Ga2AlP3 in I-4m2, +1.5% biaxial strain in the (001) plane; PET-OMat-S (machine-learned potential); atomic volume 21.2 Å3/atom
Na$_{2}$CdZrO$_{4}$ in I$\bar{4}$; DFT (PBEsol); elastic stiffness coefficient c$_{33}$ 66.99 GPa; elastic stiffness coefficient c$_{44}$ 30.86 GPa; ν$_{H}$ 0.361; longitudinal wave velocity of the polycrystalline aggregate 4.564 km s⁻¹; polycrystalline transverse sound velocity 2.128 km s⁻¹; Debye characteristic temperature from elastic data 282.9 K
SrIrRhO$_{6}$ in P312; DFT (PBEsol); lowest q = 0 optical phonon frequency ν$_{opt}$ (minus sign if imaginary) 116.8 cm^-1
Ba3SrNb2O9 in P-3m1; MACE-MPA-0 (machine-learned potential); atomic volume 16.4 Å3/atom [expt.: Ba3SrNb2O9 (P63/mmc): volume 16.33 Å³/atom (diffraction)]